Comparing methods with experiment: band gap

Zn4B6O12Se (I-43m)
- calculated, G0W0@r2SCAN: 7.27 eV
- calculated, r2SCAN+rVV10: 5.10 eV
- calculated, DD-r2SCANH with spin-orbit coupling: 7.62 eV
- calculated, r²SCAN: 5.12 eV
- calculated, GW (G0W0@r2SCAN): 7.21 eV
- calculated, HSE: 6.20 eV
- measured: 4.42 eV (optical)

BaBiO2Cl (Cmcm)
- calculated, GW (G0W0@r2SCAN): 5.02 eV
- calculated, GGA-PBEsol: 3.22 eV
- calculated, HSE: 4.35 eV
- calculated, DFT-LDA: 3.26 eV
- calculated, GGA-PBE: 3.38 eV
- calculated, MVS: 4.06 eV
- calculated, r²SCAN: 3.70 eV
- calculated, WC: 3.23 eV
- measured: 3.71 eV (powder, UV-vis diffuse reflectance)

bismoclite (BiOCl)
- calculated, GGA-PBE: 2.60 eV
- calculated, DFT-LDA: 2.46 eV
- calculated, TASK: 3.88 eV
- calculated, AM05: 2.52 eV
- calculated, HSE: 3.61 eV
- calculated, HSE06@PBE: 3.60 eV
- calculated, DD-RSH-CAM with spin-orbit coupling: 3.91 eV
- measured: 3.44 eV (tetragonal, powder, UV-vis diffuse reflectance)
- measured: 3.29 eV (powder, optical absorption edge)

Gd3WO6Cl3 (P63/m)
- calculated, r²SCAN: 3.20 eV
- measured: 3.65 eV (optical gap, powder, diffuse reflectance)

Sr2CuInO3S (P4/nmm)
- calculated, PBEsol+U: 1.22 eV
- calculated, vdW-DF-cx: 0.68 eV
- calculated, GGA-PBEsol: 0.74 eV
- calculated, vdW-DF3-opt1: 0.80 eV
- calculated, SG4: 0.79 eV
- calculated, r²SCAN: 1.19 eV
- calculated, HSE: 2.00 eV
- calculated, GW (G0W0@r2SCAN): 1.75 eV
- measured: 2.29 eV (powder, diffuse reflectance)

BaNb2O3(PO4)2 (R-3m)
- calculated, r²SCAN: 2.51 eV
- calculated, GGA-PBEsol: 1.73 eV
- calculated, G0W0 with spin-orbit coupling: 4.18 eV
- calculated, HSE: 3.51 eV
- calculated, GGA-PBE: 2.07 eV
- measured: 3.55 eV (powder, UV/Vis spectroscopy)

La7Pd3 (P63mc)
- calculated, BEEF-vdW: 0.00 eV
- calculated, r²SCAN: 0.00 eV
- calculated, optB86b-vdW: 0.00 eV
- calculated, DFT-LDA: 0.00 eV
- calculated, GGA-PBE: 0.00 eV
- calculated, AM05: 0.00 eV
- measured: 0 eV (a metal, no gap)

TlFeSe2 (C2/m)
- calculated, HSE: 1.67 eV
- calculated, r2SCAN+rVV10: 0.96 eV
- calculated, GGA-PBE: 0.38 eV
- calculated, r2SCANh: 1.78 eV
- calculated, r²SCAN: 1.05 eV
- measured: 0.68 eV (electrical conductivity vs temperature)

Cs3Cu2I5 (Pnma)
- calculated, r2SCAN+rVV10: 2.95 eV
- calculated, HSEsol: 3.76 eV
- calculated, GGA-PBEsol: 2.46 eV
- calculated, HSE06+D3: 3.98 eV
- calculated, r²SCAN: 2.88 eV
- calculated, optB88-vdW: 2.46 eV
- calculated, r2SCAN+D3: 2.98 eV
- calculated, PBE0: 4.42 eV
- measured: 4.1 eV (optical gap, 300 K, lowest peak of the photoluminescence excitation spectrum)
- measured: 3.8 eV (single crystal)
- measured: 4.25 eV (optical gap, as the lowest-energy peak, at 10 K, by photoluminescence excitation spectroscopy, on a single crystal)

LaMo6Se8 (R-3)
- calculated, r2SCAN+rVV10: 0.00 eV
- calculated, HSE: 0.00 eV
- calculated, r²SCAN: 0.00 eV
- calculated, GGA-PBE: 0.00 eV
- measured: 0 eV (Chevrel phase, a metal, no gap)

La2Rh3Si5 (Ibam)
- calculated, r²SCAN: 0.00 eV
- calculated, r2SCAN+rVV10: 0.00 eV
- measured: 0 eV (oI40 (Co3Si5U2 type), a metal, no gap)

Ba2WO5 (Pnma)
- calculated, r²SCAN: 3.25 eV
- calculated, DFT-LDA: 2.75 eV
- calculated, HLE17: 2.89 eV
- calculated, GGA-PBE: 2.80 eV
- calculated, GGA-PBEsol: 2.80 eV
- calculated, CAM-B3LYP: 7.51 eV
- calculated, HSE: 4.28 eV
- calculated, GW (G0W0@r2SCAN): 4.71 eV
- measured: 3.9 eV (powder, UV-vis diffuse reflectance)